Calculated properties

PBE+D3(BJ) gives gamma-indium monoselenide (R3m) (+3% strain along the [0001] axis, no transverse cell relaxation) (remark: without LO-TO splitting) an ω_max(Γ) of 221 cm-1. Experimentally, unstrained InSe (gamma (layered), R3m) has a highest zone-centre phonon of 227 cm⁻¹ (Raman). PET-OMAD-S (machine-learned potential) gives Pt₂Si₃ (P6₃/mmc) an average volume per atom of 15.8 Å³ per atom. DFT-PBEsol predicts that CuAu-ordered In₀.₅Ga₀.₅Sb has a cell parameter a of 4.463 Å, a lattice parameter c of 6.334 Å, a density of 5.633 g/cm^3, a ⟨dNN⟩ of 2.706 Å, a distance from antimony to the closest atom in its first coordination shell of 2.675 Å and a longest Sb bond length in the first coordination shell of 2.801 Å. WC gives LaAlRu (Imma) a DOS within ~0.2 eV of EF of 0.668 states/eV per atom. DFT-PBEsol predicts that ordered Hf₀.₅Ti₀.₅N (Pmmn) has a DOS within ~0.2 eV of EF of 0.366 states/eV per atom. DFT-PBEsol predicts that Co₃Pt₂Cu₃ (P4mm) (sheared by +1.8% between the [001] and [110] axes) has a DOS within ~0.2 eV of EF of 0.883 states/eV per atom, a DOS spin polarization near EF of -56.12 %, a maximum atom-resolved spin moment of 1.723 μB, an elastic strain energy of 1.465 meV/atom and a shear stress component of 2.160 GPa. AM05 gives AuIn₂ (P3̄m1) a calculated energy band gap of 0.00 eV. In the lab, AuIn2 (Fm-3m) shows a band gap of 0 eV (a metal, no gap). DFT-PBE predicts that NiAs-type manganese telluride (+1% axial strain in the [11̄00] direction) has a mean ε_trans of -0.294 %. DFT-PBE predicts that Al2AsSb (F-43m) has a CBM effective mass of 0.10 m₀. HSE06@PBE gives ordered GeS₀.₅Se₀.₂₅Te₀.₂₅ (Pm) ((001) biaxial strain, ε = +1%) a calculated Eg (direct) of 1.190 eV. DFT-PBE gives MnFe₂ (Fmmm) ((010) biaxial strain, ε = -1.6%) a cell parameter a of 2.752 Å, a cell length b of 4.032 Å, a lattice parameter c of 11.88 Å, a density of 8.399 g/cm^3, a ⟨dNN⟩ of 2.405 Å and a distance from iron to the closest atom in its first coordination shell of 2.405 Å. DFT-HSE06 predicts that cubic Ba₂BiTaO₆ (Fm3̄m) has a calculated energy band gap of 3.78 eV. In experiments on Ba2BiTaO6 (R-3), the band gap is 3.2 eV (film, 40 nm, optical absorption).